Computed values

crystal & symmetry & system & functional & remark & result & lab value \\
\hline
C$_{10}$H$_6$Ga$_2$F$_4$N$_4$ & C2/m, #12 & under uniaxial strain of +1.5% in the [001] direction & r2SCAN+D3(BJ) & - & largest F–ligand distance in the first coordination shell 1.761 Å & - \\
IrPt$_4$ intermetallic & Immm, #71 & - & r2SCAN meta-GGA & - & calculated band-gap energy 0.00 eV & - \\
Hf2ZrGeO8 & I-42m & - & MACE-MPA-0 (machine-learned potential) & - & volume per atom 11.1 Å3/atom & - \\
CdCr$_2$GeO$_6$ & R3, #146 & - & WC & doubtful & harmonic average of the effective mass of holes over crystal directions 3.071 m0 & - \\
FeCo3B4 & Pm & - & DFT (PBEsol) & - & net spin moment 0.11 Bohr magnetons per atom & - \\
CaLaPS & R-3m, #166 & - & PET-MAD-S 1.6 (machine-learned potential) & - & volume per atom 27.4 Å3/atom & - \\
Cd$_2$FeHgTe$_4$ (cadmium iron mercury telluride) & Pmm2, #25 & under uniaxial strain of +2.25% in the [010] direction & PET-OMat-S (machine-learned potential) & - & volume per atom 34.7 Å3/atom & - \\
MoReS$_4$ (molybdenum rhenium sulfide) & P-6m2, #187 & 1.5 GPa & SCAN & - & net spin moment 0.12 Bohr magnetons per atom & - \\
Ca$_2$IrO$_4$ (calcium iridium oxide) & I4/mmm, #139 & - & HSE06 hybrid DFT & doubtful: the cell isn't fully relaxed & lowest zone-centre optic mode frequency (negative when imaginary) 63.28 cm-1 & - \\
ordered LiTa$_{0.5}$Nb$_{0.5}$O$_3$ & Imm2, #44 & - & MACE-MPA-0 (machine-learned potential) & - & volume per atom 12.9 Å3/atom & - \\
TiV$_6$Mn$_2$ intermetallic & C2/m, #12 & - & PET-OMat-S (machine-learned potential) & - & bulk modulus B$_0$ 188 GPa & - \\
Ru5Co & Pmmm & - & DFT (PBEsol) & - & E$_f$ 0.14 eV atom⁻¹ & - \\
CrAl$_3$ intermetallic & I4/mmm, #139 & under uniaxial strain of +2% in the [001] direction & HSE06 hybrid DFT & not the ground state & net spin moment 0.68 Bohr magnetons per atom & - \\
Mn$_4$WIn$_3$ intermetallic & P4/mmm, #123 & - & r2SCAN meta-GGA & doubtful: it includes the strain energy of another functional's geometry & E$_f$ 0.16 eV atom⁻¹ & - \\
SnSiTe3 & P-31m & +0.75% biaxial strain in the (0001) plane & HSE06 hybrid DFT & - & calculated band-gap energy 0.00 eV & - \\
YSF & P63/mmc & - & r2SCAN meta-GGA & - & volume per atom 19.7 Å3/atom & volume = 19.75 Å³/atom (diffraction) \\